First-principles data

| formula | space group | system | functional | remark | result | experiment |
|---|---|---|---|---|---|---|
| WMo | Cmmm | (010) surface, 13.5 Å film | r²SCAN | - | DOS near EF (about ±0.2 eV) 0.597 states/eV per atom | - |
| VGe2Sb | R3m | (11-20) surface, 5.5 Å film | r²SCAN | - | DOS near EF (about ±0.2 eV) 0.484 states/eV per atom | - |
| TiNbO4 (100) surface | Cmmm | 13.4 Å thick film | GGA-PBE | - | DOS near EF (about ±0.2 eV) 0.491 states/eV per atom | - |
| bcc niobium metal (001) surface | - | 14.7 Å thick film | GGA-PBEsol | - | DOS near EF (about ±0.2 eV) 1.163 states/eV per atom | - |
| NiO | Fm-3m | - | vdW-DF-cx | not the ground state | DOS near EF (about ±0.2 eV) 0.808 states/eV per atom; mean carrier speed at the Fermi energy 3.175 10⁵ m/s; spin polarisation of the electronic states near the Fermi level -12.48 %; maximum local spin moment 1.248 μ_B | ordered moment = 1.9 μB (rhombohedrally distorted rocksalt, antiferromagnetic, for Ni, 7.7 K, neutron powder diffraction) |
| rhenium ditelluride (ReTe2) | Pa-3 | (110) face, 9.2 Å thick film | GGA-PBE | - | DOS near EF (about ±0.2 eV) 0.691 states/eV per atom | - |
| fcc elemental silver (111) surface | - | 4.7 Å thick film | PBE+D3 | doubtful | DOS near EF (about ±0.2 eV) 0.294 states/eV per atom | - |
| WC-type VN | P-6m2 | (11-20) surface, 9.5 Å film | WC | - | DOS near EF (about ±0.2 eV) 0.527 states/eV per atom | - |
| β-MoB2 | R-3m | (11-20) surface, 4.5 Å film | LDA | - | DOS near EF (about ±0.2 eV) 0.338 states/eV per atom | - |
| Pt2GeSi | - | slab model of the (010) surface, film thickness ~12 Å, plane indexed on the ordered lattice | GGA-PBE | - | DOS near EF (about ±0.2 eV) 0.453 states/eV per atom | - |
| rock-salt zirconium mononitride (110) surface | - | 9.7 Å thick film | r²SCAN | - | DOS near EF (about ±0.2 eV) 0.363 states/eV per atom | - |
| tetragonal hafnium dihydride (100) surface | - | 3.5 Å thick film | optB88-vdW | - | DOS near EF (about ±0.2 eV) 0.532 states/eV per atom | - |